Computed values

formula, symmetry, system, method, theoretical min. direct gap [eV], experimental value
CaCl2, "Fm-3m, #225", -, GW (G₀W₀@PBE), 7.835, "CaCl2 (Pnnm): band gap 10.5 eV (single crystal, XPS and quantum yield)"
GeSi7, "P-43m, #215", uniaxial [111] strain of +1%, GW (G₀W₀@PBE), 0.835, -
NaSrIn3P4, P-43m, +2% biaxial strain in the (001) plane, PBE+D3(BJ), 0.160, -
cubic MoF6, -, -, r2SCAN, 4.687, -
TiS3, "P2_1/m, #11", +1.5% (001) biaxial strain, GFN1-xTB (tight binding), 0.662, unstrained TiS3 (P21/m): band gap 1.0 eV
Sc2LuAlO6, "P-6m2, #187", -, PBEsol, 3.562, -
anatase-type ZrO2, I41/amd, -, GW (G₀W₀@PBE), 5.801, "ZrO2 (monoclinic, P21/c): smallest direct gap 5.3 eV (electron energy loss spectroscopy)"
ZrS2, "P-3m1, #164", -, r2SCAN, 1.761, -
gamma-Y2Si2O7, -, -0.75% (001) biaxial strain, HSE06@PBE, 6.921, -
GeSiN2O, "P2_1, #4", +2% (100) biaxial strain, PBE, 3.328, -
BiSbSTe2, "R3m, #160", -, HSE06@PBE, 0.186, -
WPBr, -, sheet, HSE06, 1.055, -
MgZn3S3Se, R3m, +0.5% uniaxial strain along [1-100], PBEsol, 1.562, -
HfO2, "P4_2/nmc, #137", uniaxial [001] strain of +2%, GW (G₀W₀@PBE), 6.261, "unstrained HfO2 (monoclinic, P21/c): smallest direct gap 5.61 eV (powder, 300 K, diffuse reflectance)"
SrTiO3, "P4mm, #99", -, GW (G₀W₀@PBEsol), 3.856, SrTiO3 (Pm-3m): smallest direct gap 3.85 eV (spectroscopic ellipsometry at room temperature)
C, "Ia-3, #206", -, rSCAN, 2.705, "C (diamond, Fd-3m): smallest direct gap 7.5 eV (approximate)"
TiGeO4, "P-4m2, #115", at 4 gigapascals, LDA, 1.824, -
Pb2ZrSnO6, "R3m, #160", -, LDA, 2.907, -
BaAg2ZrTe4, "Cmm2, #35", at 4 gigapascals, HSE06@PBE, 1.686, -
wurtzite-derived ZnSiN2, -, +2% (010) biaxial strain, HSE06@PBE, 4.639, -
NaLiTa2O6, "R3, #146", uniaxial [11-20] strain of -3%, HSE06@PBE, 5.201, -
Ge2N2O, "Cmc2_1, #36", -3.6% (100) biaxial strain, r2SCAN, 3.318, -
HfSnC2, "Cm, #8", sheared by +4.5% between the [010] and [001] axes, PBEsol, 1.751, -
TiO2, "P3_221, #154", -, HSEsol, 5.123, "TiO2 (anatase, I41/amd): smallest direct gap 3.5 eV"